Formula & Symmetry & Case & Method & Average volume per atom [Å^3/atom] & experimental value \\
\hline
Hg2Zn2SeSTe2 & Pmm2 & - & Stillinger-Weber (force field) & 27.2 & - \\
NiAs-type PtSn & - & - & MACE-MPA-0 (machine-learned potential) & 20.9 & volume 19.78 Å³/atom (diffraction) \\
lithium cuprate & C2/c & - & LDA & 9.7 & Li2CuO2 (Immm): volume 9.85 Å³/atom (diffraction) \\
ordered W$_{0.5}$Mo$_{0.5}$N & P3m1 & (0001) biaxial strain, ε = -1% & PBE & 10.0 & - \\
NiCu7 & C2/m & -1.2% biaxial strain in the (001) plane & PET-OMat-S (machine-learned potential) & 11.4 & - \\
Cu3AgCl4 & P-43m & - & GFN1-xTB (tight binding) & 22.3 & - \\
Zr$_3$MoN$_4$ & Cmmm & - & PBEsol & 11.3 & - \\
Ruddlesden–Popper Ba$_3$Zr$_2$O$_7$ & - & - & rigid-ion Morse (force field) & 16.1 & - \\